RPBE run on Fe3Pd(0 0 1) surface (P4/mmm, no. 123), slab: large finished: ΔE_H (RPBE) = -0.25 eV, ΔE_N (RPBE) = -1.17 eV, difference in energy of adsorption (H minus N) at the GGA-RPBE level = 0.92 eV
r2SCAN run on Lu3Ni2 (C2/m) finished: V/N = 20.6 Å³/atom
r2SCAN run on Fe3Ga2 (R-3m, no. 166) finished: largest atom-resolved magnetic moment = 2.70 μ_B, spontaneous magnetization = 1.38 T, magnitude of the spin polarization at the Fermi level = 58 %, energy of the lowest non-ferromagnetic order relative to the ferromagnetic state = 70.2 meV per magnetic atom
r2SCAN run on TaIr8 (I4/mmm, no. 139) finished: calculated bandgap = 0.00 eV
r2SCAN run on CsTa8Si2Te8 (P422, no. 89) finished: magnetization M = 0.00 μB per atom
r2SCAN run on CsTa12Ge3C6Se6 (P-62m) finished: modulus of rigidity (G) = 29 GPa, Young modulus = 76 GPa
HSE06+D3 run on Rb2LiAlAs2 (Ibam) finished: formation energy from the elements = -0.78 eV per atom
HSEsol run on Be6Ga8AlSi6B3N24 (P1, no. 1) finished: calculated bandgap = 5.90 eV
HSE06 run on La2BN3 (Cmcm, no. 63) finished: calculated minimum direct energy gap = 1.16 eV, calculated E_g (with SOC) = 0.85 eV
r2SCAN run on TaW2Mo2 (R-3m) finished: modulus of rigidity (G) = 129 GPa, Young modulus = 335 GPa
r2SCAN+rVV10 run on Li8Cd4InSn2SbTe16 (P-4, no. 81) finished: modulus of rigidity (G) = 10 GPa, Young modulus = 27 GPa
r2SCAN run on La2ScGaO6(0 0 1) surface (P21/c, no. 14) finished: surface formation energy = 1.22 J/m2
r2SCAN+rVV10 run on Ta7W (Im-3m, no. 229) finished: B_0 = 221 GPa
HSE06 run on Cu5Al25TeS39 (P1, no. 1) finished: calculated bandgap = 2.39 eV
r2SCAN run on Ca27SiC26Se9 (P3m1), (10-10) surface (remark: may be polar) finished: surface formation energy = 0.86 J/m2
r2SCAN run on KNaBa2B12Se2 (C2221, no. 20) finished: formation energy from the elements = -0.65 eV per atom
r2SCAN run on Pt2As3 (R-3c, no. 167) finished: magnetization M = 0.00 μB per atom
r2SCAN run on PbMgO3 (R-3, no. 148) finished: density ρ = 7.61 g/cm3, ΔE vs. competing phases = 21 meV atom⁻¹, atomisation energy per atom = 4.38 eV per atom
r2SCAN run on NaMg2Hf2Ta (P-6m2, no. 187) finished: formation energy from the elements = 0.16 eV per atom
the study of a defect (r2SCAN+rVV10, against HSE06's band edges) run on In7GaP8 (F-43m, no. 216), Zn_In center finished: defect formation energy E_f (E_F at midgap, most favorable chemical potentials) = 0.21 eV
r2SCAN run on LaInTeO6 (P-31c, no. 163) finished: magnetization M = 0.00 μB per atom
r2SCAN run on CoOs4Ir4Au (P-3m1, no. 164) (remark: the magnetic order is undecided) finished: magnetization M = 0.00 μB per atom
r2SCAN+U run on Ti2NbO6 (P42/mnm, no. 136) finished: density ρ = 4.77 g/cm3, ΔE vs. competing phases = 11 meV atom⁻¹, DOS at E_F = 0.20 per eV per atom
PBEsol run on Ti3Al (trititanium aluminide) (P63/mmc, no. 194) finished: V/N = 16.1 Å³/atom [experimental value: volume = 16.72 Å³/atom (300 K, diffraction)]